- AuCuSn8 (C222), -2.4% biaxial strain in the (100) plane: GGA-PBE longest Cu–neighbour distance in the first coordination sphere 2.835 Å, out-of-plane strain normal to (100) 1.835 %
- InAlN₂ (R3̄m, rhombohedral), biaxially strained by +1% in the (0001) plane: GW (G0W0 from PBE) calculated band gap 2.71 eV [experiment: Al0.5In0.5N (alloy, wurtzite, P63mc): optical gap = 2.56 eV (film, sputtered on sapphire, degenerate n-type 10^20-10^21 cm-3, Burstein-Moss shifted)]
- half-Heusler TiPtGe: GGA-PBEsol unit-cell parameter a 5.918 Å, mass per unit volume 10.11 g/cm^3, mean nearest-neighbour (NN) spacing 2.563 Å, shortest Pt–X distance (X in the first shell) 2.563 Å, longest Pt–neighbour distance in the first coordination sphere 2.563 Å [experiment: a = 5.935 Å (powder, diffraction)]
- rocksalt lithium chloride, 4.5 GPa: RPBE mh* (harmonic average over directions) 1.241 m₀